DFT results

* Ca₂Au₃Zn₁₄ (space group #166): DFT-r2SCAN mean atomic volume 16.6 Å3/atom
* NiSb2 (space group Pnnm): DFT-r2SCAN mean atomic volume 21.1 Å3/atom [experiment: volume = 20.95 Å³/atom (diffraction)]
* scandium metaphosphate (ScP₃O₉) (space group #9): r2SCAN0 mean atomic volume 13.2 Å3/atom [experiment: ScP3O9 (I-43d): volume = 14.24 Å³/atom (diffraction)]
* LiAlSiO₄ (space group #20): DFT-r2SCAN mean atomic volume 11.5 Å3/atom [experiment: LiAlSiO4 (Pna21): volume = 11.54 Å³/atom (diffraction)]
* Sr₂As (space group #139): DFT-r2SCAN mean atomic volume 32.9 Å3/atom
* NbNiGa (space group #63): DFT-PBE mean atomic volume 14.2 Å3/atom
* thallium tetrafluoroaluminate (TlAlF₄) (space group #140): r2SCAN+rVV10 mean atomic volume 13.4 Å3/atom [experiment: volume = 14.11 Å³/atom (diffraction)]
* titanous chloride (TiCl₃) (space group #2): r2SCAN+U mean atomic volume 26.2 Å3/atom [experiment: TiCl3 (R-3): volume = 24.04 Å³/atom (diffraction)]
* PI₄Br (space group #160): r2SCAN+D4 mean atomic volume 46.9 Å3/atom
* CaZn2P2 (space group P-3m1): r2SCAN+rVV10 mean atomic volume 18.8 Å3/atom [experiment: volume = 19.31 Å³/atom (diffraction)]
* copper manganite (CuMn₂O₄) (space group #91): DFT-r2SCAN mean atomic volume 10.4 Å3/atom [experiment: CuMn2O4 (Fd-3m): volume = 10.25 Å³/atom (diffraction)]
* Cs₂LiOsO₆ (space group #8): DFT-r2SCAN mean atomic volume 18.0 Å3/atom
* Ti5P3 (space group P63/mcm): DFT-r2SCAN mean atomic volume 14.4 Å3/atom
* RbLa(CO3)2 (space group Pmc21): DFT-PBE mean atomic volume 15.1 Å3/atom
* AcPtP (space group #194): DFT-HSE06 mean atomic volume 22.5 Å3/atom
* iron monoxide (FeO) (space group #119): r2SCAN+U mean atomic volume 12.0 Å3/atom [experiment: FeO (R-3m): volume = 10.07 Å³/atom (8 K, diffraction)]